Calculated properties

Calculations on C23H12F3NO6S4 (space group P-1) with OFR2 yield a mean electron mass of 5.07 electron masses.

With hybrid DFT (HSE06), we obtain for ordered Au2Sn0.5Ge0.5Sb (space group Imma, #74) (Imma configuration, 46% heteroatomic pairs) a density of states within about 0.4 eV of the Fermi level of 0.359 states/eV per atom.

Calculations on beta-Ga2Se3 (space group Cc) (+1% uniaxial strain along [001]) with HSEsol yield a computed band gap of 1.99 eV. When unstrained Ga2Se3 (β, Cc) is measured, the band gap is 2.04 eV (77 K, indirect, electroabsorption).

Calculations on AlCuIrNb (space group P4/nmm, #129) with DFT-PBEsol yield a volume of 14.2 Å³ per atom.

Calculations on Mo5TiGe2 (space group P-4m2, #115) with BLYP yield a density of states within about 0.2 eV of the Fermi level of 0.487 states/eV per atom.

With MACE-MPA-0 (machine-learned potential), we obtain for zinc blende HgO an energy of formation of -0.31 eV per atom. Experimentally, HgO (yellow, Pnma) has a formation enthalpy of -90.21 kJ/mol, or -0.4675 eV/atom (298 K).

Calculations on InCo3Sc2 (space group P63/mmc, #194) with PET-OMat-S (machine-learned potential) (remark: doubtful: it relaxed to a cell whose proportions differ from the given one's by over 8%) yield a volume of 15.7 Å³ per atom.

Calculations on BiF3 (space group P63/mmc, #194) with hybrid DFT (HSE06) yield a volume of 13.0 Å³ per atom. When BiF3 (Fm-3m) is measured, the volume is 12.10 Å³/atom (295 K, diffraction).

Calculations on Sn2Pb5Te7 (space group Immm, #71) (Immm configuration, 29% heteroatomic pairs) with hybrid DFT (HSE06) yield a computed smallest direct gap of 0.843 eV.

Calculations on Cu3Au4 (space group I4/mmm, #139) with EAM (force field) (remark: doubtful: it relaxed to a cell whose proportions differ from the given one's by over 8%) yield an elastic constant C44 of 62.55 GPa, a Poisson's ratio (Hill average) of 0.395, a longitudinal speed of sound in a polycrystal of 3.476 km/s, a transverse speed of sound in a polycrystal of 1.449 km/s and an elastic Debye temperature of 198.4 K.

With LAK, we obtain for Pb2CSn (space group Ama2, #40) a density of states within about 0.2 eV of the Fermi level of 0.280 states/eV per atom.

Calculations on Nb3Cu4 (space group I4/mmm) with DFT (r2SCAN) yield a density of 8.644 g/cm³, a mean distance to the nearest neighbour of 2.619 Å, a lattice constant a of 3.222 Å, a lattice constant c of 19.72 Å and a mean distance from the Nb site to its first shell of neighbours of 2.845 Å.

Calculations on ordered Ge0.5Si3.5C (space group Imm2, #44) (shear strain of +2.25% between the [010] and [001] directions) with DFT-PBEsol yield a density of states within about 0.2 eV of the Fermi level of 0.096 states/eV per atom, an energy relative to the unstrained cell of 2.485 meV/atom and a shear stress of 2.273 GPa.

With DFT (r2SCAN), we obtain for ordered Zr0.5Ti0.5Ag4 (space group C2/m, #12) an energy of formation of 0.02 eV per atom.

With PET-OMat-S (machine-learned potential), we obtain for WNi2Si3 (space group R3m) a volume of 13.9 Å³ per atom.

With DFT-PBEsol, we obtain for Ni4IrRuSi6 (space group Pmm2, #25) (remark: without LO-TO splitting) a top optical phonon of 428 cm⁻¹.